{"compound": "Ti3O5(OH)2", "space_group": "Cm", "method": "HSE06", "calculated band gap E_g [eV]": 4.67, "observed": "Ti3O5(OH)2 (layered trititanate, C2/m): band gap = 3.65 eV (nanostructure, UV-vis diffuse reflectance)"}
{"compound": "KNa3Sr2Te2I4", "space_group": "C2/m", "method": "HSE06", "calculated band gap E_g [eV]": 3.60}
{"compound": "tetragonal barium cyanamide", "method": "r2SCAN+rVV10", "calculated band gap E_g [eV]": 3.02}
{"compound": "yttrium bismuth oxide Y3BiO3", "space_group": "Pm-3n", "method": "HSE06", "calculated band gap E_g [eV]": 1.31}
{"compound": "B3AsP2", "space_group": "Cmc21", "system": "start: r²SCAN", "method": "GW (G0W0@r2SCAN)", "calculated band gap E_g [eV]": 1.86}
{"compound": "Ge4SiS6", "space_group": "Cc", "method": "HSE06", "calculated band gap E_g [eV]": 2.18}
{"compound": "CaZr(PO4)2", "space_group": "Pnma", "method": "r2SCAN", "calculated band gap E_g [eV]": 5.09}
{"compound": "zirconium tungstate (ZrW2O8)", "space_group": "P-1", "method": "G0W0 with spin-orbit coupling", "calculated band gap E_g [eV]": 3.23, "observed": "ZrW2O8 (P213): band gap = 4.0 eV"}
{"compound": "RhBe2Al intermetallic", "space_group": "Fm-3m", "method": "HSE06", "calculated band gap E_g [eV]": 0.00}
{"compound": "Sr8ZrTi6TeO24", "space_group": "P-1", "method": "r2SCANh", "calculated band gap E_g [eV]": 1.39}
{"compound": "Tl4MoO5", "space_group": "P213", "method": "HSE06", "calculated band gap E_g [eV]": 3.33}
{"compound": "magnesium tin oxide MgSn3O7", "space_group": "Cc", "method": "HSEsol", "calculated band gap E_g [eV]": 3.13}
{"compound": "cobalt iron nitride Co2FeN3", "space_group": "Imm2", "method": "r2SCAN", "calculated band gap E_g [eV]": 0.00}
{"compound": "K9Sb3H5Br", "space_group": "P1", "system": "start: r²SCAN", "method": "GW (G0W0@r2SCAN)", "calculated band gap E_g [eV]": 3.59}
{"compound": "monoclinic arsenic triselenide", "space_group": "P21/c", "method": "r2SCAN+D4", "calculated band gap E_g [eV]": 1.69, "observed": "band gap = 1.8 eV"}
{"compound": "La3Bi5O8I4Br4", "space_group": "Cmm2", "method": "DD-RSH-CAM with spin-orbit coupling", "calculated band gap E_g [eV]": 3.17}
{"compound": "potassium magnesium zinc arsenide K2MgZnAs2", "space_group": "P-4m2", "method": "HSE06+D3", "calculated band gap E_g [eV]": 1.51}
{"compound": "LiV6Cu7 intermetallic", "space_group": "C2/m", "method": "HSE06", "calculated band gap E_g [eV]": 0.00}
{"compound": "cadmium beryllium sulfide CdBe3S4", "space_group": "I-42m", "method": "HSE06", "calculated band gap E_g [eV]": 4.10}
{"compound": "lanthanum aluminum bromide LaAlBr6", "space_group": "C2/c", "method": "HSE06", "calculated band gap E_g [eV]": 4.62}
{"compound": "marcasite cobalt pernitride", "method": "r2SCAN", "calculated band gap E_g [eV]": 0.00}
{"compound": "yttrium oxytelluride (Y2O2Te)", "space_group": "I4/mmm", "method": "r2SCAN+rVV10", "calculated band gap E_g [eV]": 1.41}
{"compound": "MgAs2O6", "space_group": "C2/c", "method": "HSE06", "calculated band gap E_g [eV]": 5.19}
{"compound": "Si31C33", "space_group": "P-43m", "method": "HSE06", "calculated band gap E_g [eV]": 2.22}
{"compound": "cerium niobium oxide CeNb3O9", "space_group": "Pna21", "method": "HSE06", "calculated band gap E_g [eV]": 1.78}
{"compound": "CoGaAl2", "space_group": "P42/mnm", "method": "HSE06", "calculated band gap E_g [eV]": 0.00}
{"compound": "Cu2HgO4", "space_group": "P-1", "method": "r2SCAN", "calculated band gap E_g [eV]": 0.27}
{"compound": "platinum oxide Pt16O31", "space_group": "Pm", "system": "non-spin-polarized", "method": "r2SCAN+rVV10", "calculated band gap E_g [eV]": 0.36}
{"compound": "radium lead oxide RaPbO3", "space_group": "Pm-3m", "method": "r2SCAN+rVV10", "calculated band gap E_g [eV]": 0.00}
{"compound": "TaPt intermetallic", "space_group": "Pmma", "method": "r2SCAN", "calculated band gap E_g [eV]": 0.00, "observed": "TaPt (phase not stated): band gap = 0 eV (a metal, no gap)"}
{"compound": "iridium silicide Ir3Si2", "space_group": "P-6m2", "method": "r2SCAN", "calculated band gap E_g [eV]": 0.00}
{"compound": "barium yttrium palladium oxide BaY2PdO5", "space_group": "P4/mbm", "method": "GW (G0W0@r2SCAN)", "calculated band gap E_g [eV]": 4.13}